First-principles data

At the PET-MAD-S 1.6 (machine-learned potential) level, Sn2Se3 in R-3c shows a volume of 28.0 A^3/atom.

At the hybrid DFT (HSE06) level, Ca3Bi3As2PS3 in No. 8 shows a volume of 25.4 A^3/atom.

At the DFT (r2SCAN) level, MgInSiN3 in No. 9 shows a volume of 12.1 A^3/atom.

According to DFT (r2SCAN), Au4Ag2CdSn2 in Cm has a volume of 19.9 A^3/atom.

According to DFT (r2SCAN), Sr3In4Ga2 in No. 12 has a volume of 28.7 A^3/atom.

According to MACE-MPA-0 (machine-learned potential), Ta4IrRhNi16 in No. 2 has a volume of 12.4 A^3/atom.

According to DFT (PBEsol), Ni7PtSn8 in No. 164 has a volume of 17.2 A^3/atom.

At the rVV10 level, Pt2PdTe6 in No. 162 shows a volume of 26.5 A^3/atom.

At the vdW-DF-cx level, LiBaBi in No. 194 shows a volume of 32.7 A^3/atom.

At the hybrid DFT (HSE06) level, Ag2TeI4 in No. 87 shows a volume of 39.7 A^3/atom.

At the hybrid DFT (HSE06) level, ScHfTaO6 in No. 102 shows a volume of 12.1 A^3/atom.

According to SevenNet-l3i5 (machine-learned potential), ErCuGe in No. 186 has a volume of 18.5 A^3/atom.

At the DFT (PBEsol) level, Ga5N2As2Sb in No. 8 shows a volume of 18.3 A^3/atom.

At the DFT (r2SCAN) level, Mg2Cd3SSe4 in R3m shows a volume of 27.1 A^3/atom.

At the DFT (r2SCAN) level, Mg2Zn3S4Te in No. 160 shows a volume of 22.6 A^3/atom.

At the DFT (r2SCAN) level, MnPd2In in No. 225 shows a volume of 16.2 A^3/atom.

According to MACE-MPA-0 (machine-learned potential), CsLiMoO4 in No. 173 has a volume of 20.4 A^3/atom.

At the DFT (PBEsol) level, CrMoPt2Ni12 in Cmmm shows a volume of 11.3 A^3/atom.

According to DFT (PBEsol), VSiSb in No. 129 has a volume of 16.0 A^3/atom.

According to DFT (PBEsol), PdZn5 in Amm2 has a volume of 13.9 A^3/atom.

According to DFT (r2SCAN), BaCa3Pd in I4mm has a volume of 39.9 A^3/atom.

At the MACE-MPA-0+D3(BJ) (machine-learned potential) level, TaNbCl6Br2 in C2 shows a volume of 26.1 A^3/atom.

At the r²SCAN+D3(BJ) level, Hf4Te3SeH4I4 in No. 160 shows a volume of 22.2 A^3/atom.

At the DFT (r2SCAN) level, RaIrPtSe4O2 in No. 5 shows a volume of 23.0 A^3/atom.

According to PET-OMat-S (machine-learned potential), TaV2Ni6Zn3 in No. 65 has a volume of 12.4 A^3/atom.

At the hybrid DFT (HSE06) level, Zn2SnGeAs4 in I-4 shows a volume of 24.0 A^3/atom.

According to MS2, Nb2CoIrPb2 in No. 115 has a volume of 19.2 A^3/atom.

At the PET-OMat-S (machine-learned potential) level, VZn2Ga in No. 123 shows a volume of 14.2 A^3/atom.

At the rev-vdW-DF2 level, VOF2 in Imm2 shows a volume of 12.1 A^3/atom.

According to DFT (LDA), NiCu2Zn3 in No. 123 has a volume of 11.5 A^3/atom.

According to DFT (r2SCAN), V5Ru2 in No. 12 has a volume of 13.2 A^3/atom.

At the DFT (PBEsol) level, Ba2Ag2CoO2Se2 in I4/mmm shows a volume of 19.0 A^3/atom. When it is measured, the volume is 19.85 Å³/atom (298 K, diffraction).